First-principles data

r2SCAN meta-GGA gives GeIr2LaSn (P4/nmm, #129) a volume of 20 Å³ per atom.

r2SCAN meta-GGA gives Ag3La4Ru (P4/mmm, #123) a volume of 26 Å³ per atom.

r2SCAN meta-GGA gives CaPd6Pt3Sr2 (R-3m, #166) a volume of 19 Å³ per atom.

r2SCAN meta-GGA predicts that Au3Ca8Rh2 (Cmmm, #65) has a volume of 27 Å³ per atom.

r2SCAN meta-GGA gives HfNi5P4 (Immm, #71) a volume of 13 Å³ per atom.

r2SCAN meta-GGA predicts that Sr2CuRh3O8 (Cm) has a volume of 14 Å³ per atom.

r2SCAN meta-GGA gives HfMnN2 (I41/amd, #141) a volume of 11 Å³ per atom.

r2SCAN meta-GGA gives GaMn2S4 (Fd-3m, #227) a volume of 19 Å³ per atom.

r²SCAN+U predicts that Ba2Br8CeRb (P2/m, #10) has a volume of 43 Å³ per atom.

r2SCAN meta-GGA predicts that Ag7Pt4 (Cm, #8) has a volume of 16 Å³ per atom.

r²SCAN+U gives CsNiCr2O8 (P-1) a volume of 16 Å³ per atom.

r2SCAN meta-GGA gives Cu5MoO30Sr10W4 (I4/m, #87) a volume of 12 Å³ per atom.

r2SCAN meta-GGA predicts that monoclinic penkvilksite (Na2TiSi4O11·2H2O) has a volume of 11 Å³ per atom. Measurements on it find a volume of 11.09 Å³/atom (diffraction).

r2SCAN meta-GGA gives Cu2InSe3 (Cc, #9) a volume of 23 Å³ per atom.

r²SCAN+rVV10 gives BaBr6PbSr (P-31c, #163) a volume of 39 Å³ per atom.

r2SCAN meta-GGA predicts that Y6NiSn2 (P-62m) has a volume of 27 Å³ per atom.

r2SCAN meta-GGA gives S3Zr2 (P-31c, #163) a volume of 21 Å³ per atom.

r2SCAN meta-GGA gives Mg8Au2Ge (Immm) a volume of 19 Å³ per atom.

r²SCAN+rVV10 gives MnAlTe4 (P2/m) a volume of 27 Å³ per atom.

r2SCAN meta-GGA predicts that AlMgZr3 (Cmcm, #63) has a volume of 21 Å³ per atom.

r2SCAN meta-GGA gives Cu3InSe4 (I-42m, #121) a volume of 22 Å³ per atom.

r2SCAN meta-GGA gives CsNa2NpO5 (Immm, #71) a volume of 16 Å³ per atom.

r2SCAN meta-GGA predicts that Cs2CdCr4O14·2H2O (P-1, #2) has a volume of 16 Å³ per atom.

r2SCAN meta-GGA predicts that NbPdTa (I4mm, #107) has a volume of 17 Å³ per atom.

r²SCAN+rVV10 predicts that PS2SeTl (Immm, #71) has a volume of 25 Å³ per atom.

r2SCAN meta-GGA gives Mn2Co5SnB2 (P4/mbm) a volume of 11 Å³ per atom.

r2SCAN meta-GGA gives SrAuAl (P63/mmc) a volume of 26 Å³ per atom.

r2SCAN meta-GGA predicts that BiO2PaSr (I4mm, #107) has a volume of 21 Å³ per atom.

r2SCAN meta-GGA predicts that Sc3Y4 (I4/mmm, #139) has a volume of 30 Å³ per atom.

r2SCAN meta-GGA predicts that B4Co2V (Immm, #71) has a volume of 8 Å³ per atom.

r2SCAN meta-GGA predicts that Ba4Cu3Ge20 (Pm-3n, #223) has a volume of 23 Å³ per atom. Measurements on it find a volume of 22.53 Å³/atom (diffraction).

r2SCAN meta-GGA gives Al4Ba3Ga2 (P-6m2, #187) a volume of 30 Å³ per atom.